| Compound | Symmetry | System | Theory | Remark | Result | experimental value |
|---|---|---|---|---|---|---|
| cuprite Cu2O | - | - | rigid-ion Morse (force field) | - | mean atomic volume 13.0 Å³/atom | volume = 12.97 Å³/atom (diffraction) |
| AlSc2N3 | Immm | biaxially strained by +0.5% in the (001) plane | PET-OMat-S (machine-learned potential) | - | mean atomic volume 10.7 Å³/atom | - |
| ZrTe2 | P-3m1 | - | DFT (LDA) | - | softest optical mode frequency at q = 0 (negative if unstable) 103.9 1/cm | - |
| beta-Co | - | - | DFT-PBEsol | doubtful | C12 193.9 GPa; polycrystalline Poisson's ratio ν (Hill average) 0.291; polycrystalline longitudinal sound velocity 6.482 km/s | C12 = 160 GPa (298 K), Poisson's ratio = 0.337 (β (fcc), 298 K); Co (P63/mmc): longitudinal speed of sound = 5.88 km/s (293 K) |
| ordered Hg0.25Zn0.75S | P3m1 | - | PW91 | - | theoretical bandgap energy 0.77 eV | - |
| Zn3Sb2 | Pn-3m | - | DFT (LDA) | doubtful | density of states N(E) averaged over approximately EF ± 0.2 eV 0.186 states/eV per atom | - |
| Co2Zr | Fd-3m | - | vdW-DF | - | density of states N(E) averaged over approximately EF ± 0.2 eV 1.205 states/eV per atom | - |
| Al2CS | R3m | - | WC | - | direction-averaged hole mass mh (harmonic mean) 0.473 m_0 | - |